Computed values

With HSE06@PBE, we obtain for ordered Al2Mg0.5Zn0.5O4 (F-43m) (under biaxial strain of -1% in the (111) plane) a theoretical band gap of 6.23 eV. Calculations on Zn3Cd3Se2Te4 (P3m1) (ε = +3% along [1-100], all other strain components zero) with HSE06@PBE yield a theoretical smallest direct gap of 0.761 eV. Calculations on Al3BN4 (P3m1) (pressure: 2 GPa) with PET-OMat-S (machine-learned potential) yield a volume of 9.4 Å³/atom. With PBE, we obtain for PdIrGe2 (P21) a formation energy of -0.23 eV/atom. With PET-MAD-S 1.6+D3(BJ) (machine-learned potential), we obtain for Cd2Cl3Br (P3m1) a shear modulus (Hill average) of 11.27 GPa, a Young's modulus (Hill average) of 29.08 GPa, an elastic constant C11 of 57.68 GPa, an elastic constant C12 of 21.90 GPa, an elastic constant C13 of 11.10 GPa and an elastic constant C33 of 25.34 GPa. Calculations on CuPr2S4 (I4/mmm) (pressure: 1 GPa) with PBEsol yield a lattice constant a of 4.332 Å, a lattice constant c of 14.86 Å, a density of 5.641 g/cm³, a mean distance to the nearest neighbour of 2.479 Å, a shortest distance from Pr to its first shell of neighbours of 2.726 Å and a longest distance from Pr to its first shell of neighbours of 3.142 Å. Calculations on Cd2Ni3Pd3N2 (P4mm) with PBEsol yield a theoretical band gap of 0.00 eV. With r²SCAN, we obtain for SnNbBa2O6 (P4/mmm) (remark: doubtful: it includes the strain energy of another functional's geometry) a formation energy of -2.74 eV/atom. Calculations on C54 titanium disilicide (pressure: 16 GPa) with PBEsol yield a volume of 12.6 Å³/atom. Measurements on TiSi2 (Fddd) at ambient pressure find a volume of 14.14 Å³/atom (diffraction). Calculations on ordered Si0.125Ge0.875 (P-43m) (under biaxial strain of -0.8% in the (111) plane) with r²SCAN yield a theoretical band gap of 0.43 eV. With PBEsol, we obtain for 2H-barium manganite (P63/mmc) a lattice constant a of 5.662 Å, a lattice constant c of 4.871 Å, a density of 5.901 g/cm³, a mean distance to the nearest neighbour of 2.093 Å, a shortest distance from Mn to its first shell of neighbours of 1.908 Å and a longest distance from Mn to its first shell of neighbours of 1.908 Å. In experiments on it, a = 5.7, c = 4.816 Å (295 K, powder X-ray diffraction). In experiments on BaMnO3 (β, hexagonal, P63/mmc), the density is 6.11 g/cm³ (X-ray density). Calculations on fcc calcium with PET-OMat-S (machine-learned potential) yield a shear modulus (Hill average) of 8.40 GPa, a Young's modulus (Hill average) of 21.62 GPa, an elastic constant C11 of 22.22 GPa, an elastic constant C12 of 14.31 GPa, an elastic constant C44 of 13.81 GPa and a Poisson's ratio (Hill average) of 0.287. Measurements on it find a shear modulus of 7.5 GPa (fcc), a Young's modulus of 19.6 GPa (α (fcc)), a C11 of 27.8 GPa (inelastic neutron scattering), a C12 of 16 GPa (single crystal), a C44 of 16.3 GPa (inelastic neutron scattering) and a Poisson's ratio of 0.31 (polycrystal, 295 K). With LDA, we obtain for NiPtCo6Fe6 (P4mm) a density of states within about 0.4 eV of the Fermi level of 0.995 states/eV per atom, a spin polarisation near the Fermi level of -59.42 % and a largest spin moment on one atom of 2.712 μB. With PBE, we obtain for ordered InGa0.5Al0.5O3 (P-6m2) (under biaxial strain of +0.5% in the (0001) plane) an energy relative to the unstrained cell of 0.442 meV/atom and a mean in-plane stress, positive in tension of 1.427 GPa. Calculations on Mg3Zn2S5 (Immm) with PBE+D3(BJ) yield a formation energy of -1.35 eV/atom. With PBE, we obtain for an ultrathin sheet of ordered Hf0.5Zr0.5NBr a theoretical smallest direct gap of 2.215 eV. With PBEsol, we obtain for monoclinic tungsten trioxide (P21/c) a theoretical smallest direct gap of 1.335 eV. Experimentally, WO3 (P21/c) has a smallest direct gap of 3.5 eV (direct optical gap, photoelectrochemical). With PBE, we obtain for GaAlIn2Sc2N6 (Pm) (+1% equibiaxial strain in (010), other strain components zero) a mean distance to the nearest neighbour of 2.193 Å, a shortest distance from Sc to its first shell of neighbours of 2.194 Å and a longest distance from Sc to its first shell of neighbours of 2.393 Å. With HSE03, we obtain for CdI2-type tin diselenide a theoretical smallest direct gap of 1.329 eV. In the lab, it shows a smallest direct gap of 1.62 eV (CdI2 type (C6), direct transition, optical absorption). Calculations on alpha-cesium chloride (+1% equibiaxial strain in (111), other strain components zero) with PBEsol yield an energy relative to the unstrained cell of 0.857 meV/atom and a mean in-plane stress, positive in tension of 0.404 GPa. With PBE, we obtain for TiWO5 (Pmn21) (+2% uniaxial strain along [010]) an energy relative to the unstrained cell of 1.822 meV/atom and a uniaxial stress, positive in tension of 1.951 GPa. With PET-OMat-S (machine-learned potential), we obtain for Sn2AuSb2 (C222) (uniaxially strained by -2.25% along [100]) a volume of 26.7 Å³/atom. Calculations on Al4Br7 (R-3m) with PET-MAD-S 1.6 (machine-learned potential) yield a lowest optical phonon at the zone centre (negative if imaginary) of -47.66 cm⁻¹. Calculations on Co2MoB4 (Immm) with r²SCAN yield a density of states within about 0.2 eV of the Fermi level of 0.257 states/eV per atom. Calculations on Cu3Se2 (Cmm2) (under biaxial strain of -2.4% in the (001) plane) with PBE (remark: doubtful: it relaxed to a cell whose proportions differ from the given one's by over 8%) yield a density of states within about 0.2 eV of the Fermi level of 0.818 states/eV per atom, an energy relative to the unstrained cell of 4.348 meV/atom and a mean in-plane stress, positive in tension of -1.629 GPa. Calculations on Co2AgAu (P-6m2) (+0.75% uniaxial strain along [1-100]) with PBEsol yield a volume of 14.0 Å³/atom. With PBE, we obtain for BiFeSc2O6 (R3) a magnetic moment of 0.50 μB/atom. Calculations on MoK3I6 (Fm-3m) with PBEsol yield a hole mass (harmonic mean over directions) of 1.987 m_e and a largest spin moment on one atom of 2.955 μB. Calculations on ordered HfNiGe0.5Si0.5 (Pmn21) with MACE-MPA-0 (machine-learned potential) yield a shear modulus (Hill average) of 82.13 GPa, a Young's modulus (Hill average) of 210.4 GPa, a Poisson's ratio (Hill average) of 0.281, a longitudinal speed of sound in a polycrystal of 5.066 km/s, a transverse speed of sound in a polycrystal of 2.796 km/s and an elastic Debye temperature of 374.9 K. With GW (G0W0@PBE), we obtain for AlInBN3 (P3m1) a theoretical band gap of 1.98 eV. Calculations on MoCr3N2 (Imm2) with MACE-MPA-0 (machine-learned potential) yield a shear modulus (Hill average) of 81.68 GPa, a Young's modulus (Hill average) of 215.6 GPa, a Poisson's ratio (Hill average) of 0.320, a longitudinal speed of sound in a polycrystal of 6.400 km/s, a transverse speed of sound in a polycrystal of 3.294 km/s and an elastic Debye temperature of 504.9 K. With PBE, we obtain for CdCaF4 (P4/mmm) (under biaxial strain of +1.6% in the (100) plane) an electron effective mass of 0.52 m_e.